Computed values

Crystal	Symmetry	System	Functional	Remark	Result	measured
SnAl2HfO6	P4/mmm, tetragonal	-	DFT-r2SCAN	-	crystallographic density D_x 7.407 g/cm³; mean nearest-neighbour distance 1.977 Å; lattice constant a 3.672 Å; unit-cell parameter c 7.433 Å; mean distance d_avg of the 12 nearest atoms from the Sn site 2.737 Å	-
In6GaAlN8	P3m1	+3% biaxial strain in the (0001) plane	MACE-MPA-0 (machine-learned potential)	-	volume per atom 15.3 Å³/atom	-
CuInTe2	I-42d, tetragonal	-	revPBE+D3(BJ)	-	calculated electronic band gap 0.17 eV	band gap 0.95 eV
Bi2Te3	R-3m, rhombohedral	-	rev-vdW-DF2	without LO-TO splitting	top zone-centre optical mode 138 cm⁻¹	highest zone-centre phonon 134 cm⁻¹ (tetradymite, Raman spectroscopy)
BaSc2Zr	P-6m2, hexagonal	constrained to the BaY2Zr lattice	DFT-PBE	doubtful	mean Fermi velocity ⟨v_F⟩ 1.956 10⁵ m/s	-
CdHgZr2S6	R32, rhombohedral	-0.8% equibiaxial strain in (0001)	PET-OMAD-S (machine-learned potential)	-	volume per atom 21.9 Å³/atom	-
GaZn	P4/mmm, tetragonal	-	DFT (LDA)	-	lowest q = 0 optical phonon frequency ν_opt (minus sign if imaginary) 87.07 cm⁻¹	-
W2Se3S	Cm	+0.8% biaxial strain in the (001) plane	r2SCAN+rVV10	-	volume per atom 20.4 Å³/atom	-
MgZnO2	P3m1, trigonal	uniaxial [0001] strain of +1.6%, laterally clamped	HSE06@PBE	-	calculated electronic band gap 3.23 eV	Mg0.5Zn0.5O (alloy): band gap 4.5 eV (film, metastable solid solution)
CoNiSi	F-43m, cubic	constrained to the PtNiSi lattice	DFT (LDA)	-	total magnetic moment per atom 0.55 μB per atom	-
NbVO4	Pmn2_1, orthorhombic	under uniaxial strain of +2.25% in the [010] direction	PET-OMat-S (machine-learned potential)	-	volume per atom 11.9 Å³/atom	-
ZrTi2GeO8	P-1, triclinic	constrained to the ZrHfTi2O8 lattice	DFT-PBE	-	mean nearest-neighbour distance 1.989 Å; mean distance d_avg of the 6 nearest atoms from the Ge site 1.985 Å	-
In2GaAlSe6	R3, rhombohedral	-	MACE-MPA-0 (machine-learned potential)	-	bulk elastic modulus 61 GPa	-
HfGeO4	I41/a	+2.25% uniaxial strain along [110], other dimensions held	DFT-PBEsol	-	calculated direct band gap 3.741 eV	-
SnGeSi2O8	Pmmm, orthorhombic	-	SevenNet-0 (machine-learned potential)	-	volume per atom 9.6 Å³/atom	-
KYIn2Sb2	Pmm2	at 3 GPa	DFT (LDA)	-	volume per atom 25.5 Å³/atom	-
MgZn3S2Se2	P3m1	at 8 GPa	DFT-PBEsol	-	volume strain ε_V -9.338 %	-
Ce2ZrO6	Immm, orthorhombic	+1% equibiaxial strain in (100)	DFT-PBE	-	maximum first-shell bond length around cerium 2.396 Å; lattice strain Δd/d_0 of the (100) planes -0.942 %	-
Na2CsS3	Amm2, orthorhombic	-	PW91	doubtful: it includes the strain energy of another functional's geometry	formation energy per atom -0.84 eV/atom	-
La2TiFeO6	P4/mmm, tetragonal	-	DFT (LDA)	doubtful	total magnetic moment per atom 0.08 μB per atom	-
NbTi3Si8	Pmm2	-	DFT-r2SCAN	doubtful: it includes the strain energy of another functional's geometry	formation energy per atom -0.51 eV/atom	-
YAl2InN4	P2/m, monoclinic	-	DFT-PBEsol	-	mean distance d_avg of the 6 nearest atoms from the Al site 2.110 Å	-
GeSi2O6	C222, orthorhombic	-2.25% equibiaxial strain in (001)	DFT (LDA)	-	elastic strain energy 4.804 meV atom⁻¹; mean in-plane stress σ_∥ (positive = tensile) -2.401 GPa	-
Co2AgAu	P-6m2, hexagonal	-	DFT-PBEsol	-	volume per atom 14.0 Å³/atom	-